Simulation summary

formula & space group & system & measured & functional & remark & theoretical smallest direct gap [eV] \\
\hline
CsTlHfF6 & P3m1 & - & - & DFT-PBEsol & - & 5.944 \\
ordered In₀.₇₅Ga₀.₂₅Se₀.₅S₀.₅ & P3m1 & at 3 GPa & - & r²SCAN+rVV10 & - & 1.077 \\
RbSbF₆ & R3̄ & +2.4% biaxial strain in the (10-10) plane & - & GW (G₀W₀@PBEsol) & - & 9.494 \\
YAlN₂ & P4̄m2 & - & - & WC & - & 2.178 \\
Li₃Zn₂SbO₆ & C2/m & - & - & AM05 & - & 2.558 \\
Ta₃VO₁₀ & Pm & - & - & DFT-r2SCAN & - & 1.871 \\
cubic CsPbBr3 & Pm-3m & - & - & AM05 & - & 1.650 \\
Ca2Sc2O5 & Ima2 & - & - & DFT-r2SCAN & - & 4.243 \\
rock-salt KBr & Fm-3m & - & band gap = 7.5 eV (rock-salt, approximate) & DFT-r2SCAN & - & 5.016 \\
SnMoO₅ & P2₁/m & - & - & HSE06@PBE & - & 4.556 \\
ordered Mg₀.₂₅Cd₀.₇₅O & P3m1 & - & - & HSE06@PBE & - & 1.400 \\
ordered In₀.₂₅Sc₀.₇₅N & Pmm2 & - & - & DFT-HSE06 & - & 2.480 \\
Zn4SSe3 & Pmm2 & - & - & optB88-vdW & doubtful: the gap is so narrow that the bands may be crossed or inverted & 1.375 \\
Y₂GeSiO₇ & Cm & -0.75% uniaxial strain along [001] & - & vdW-DF-cx & - & 4.363 \\
CsGaO₂ & Fd3̄m & at 15 GPa & - & DFT (LDA) & - & 3.843 \\
AlGaO3 & Cm & - & AlGaO3 (alloy, R-3c): band gap = 6.45 eV (film, XPS energy-loss onset) & GW (G₀W₀@PBE) & - & 5.819 \\